HSE06 predicts that Be2HgMgCd4Te8 (Imm2) (+1.2% shear, axes [001] and [010]) has a theoretical smallest direct gap of 1.688 eV, a m_h* (harmonic average over directions) of 0.274 m_e, a ΔE vs. the undeformed cell of 0.346 meV per atom and a shear stress of 0.296 GPa.
LDA gives intermetallic Y2Pt4CdGa (P-3m1) a theoretical bandgap of 0.0 eV.
Experimentally, Li3N (P6/mmm) has a refractive index of 2.12 (at 589 nm). HSE06 predicts that Li3N (P6/mmm) has an energy at which optical absorption first reaches 10 per micrometre of 2.840 eV, a reflectance at 589 nm of 16.41 %, a refractive index at a wavelength of 589 nm of 2.362, an Im(ñ) at 589 nm of 0.001, a refractive index at a wavelength of 193 nm of 0.959 and an Im(ñ) at 193 nm of 0.640.
PBEsol gives In4GaSb5 (indium gallium antimonide) (R-3m) a density of states N(E) averaged over approximately E_F ± 0.2 eV of 0.572 states/eV per atom.
r2SCAN+D3(BJ) predicts that AgC4N3 (Ima2) (-0.8% biaxial strain in the (010) plane) has a cell volume per atom of 15 Å^3/atom.
r²SCAN predicts that Mg5FeS6 (magnesium iron sulfide) (C2/m) has a heat of formation of -1.5 eV per atom.
Experimentally, La2O3 (P-3m1) has a bulk modulus of 113 GPa (powder, high-pressure equation of state). PET-OMat-S (machine-learned potential) predicts that hexagonal La2O3 (P-3m1) has a bulk elastic modulus of 113 GPa.
LDA gives SnWO5 (C2) (+2% uniaxial strain along [010]) a theoretical bandgap of 2.2 eV.